Calculated properties

With HSE12, we obtain for rock-salt PbSe (biaxially strained by -2.4% in the (110) plane) a volume of 28 Å³/atom. In experiments on unstrained PbSe (Fm-3m), the volume is 28.45 Å³/atom (120 K, diffraction). With CAM-B3LYP, we obtain for MgSe4Zn3 (R3m) a volume of 24 Å³/atom. With LDA, we obtain for Ag4Au (I4/m) a volume of 16 Å³/atom. With PBEsol, we obtain for Nb11Os (Immm) (at 12 GPa) a volume of 16 Å³/atom. With rev-vdW-DF2, we obtain for Cu3N (Pm-3m) (+2.4% biaxial strain in the (110) plane) a volume of 14 Å³/atom. Experimentally, unstrained Cu3N (Pm-3m) has a volume of 13.87 Å³/atom (diffraction). Calculations on Br3ClKNa2Tl (Pm) with PBEsol yield a volume of 29 Å³/atom. With r2SCAN+SOC, we obtain for Ti4Ag (I4/mmm) a volume of 17 Å³/atom. With HSE06+D3, we obtain for AsBaIZn (R-3m) a volume of 33 Å³/atom.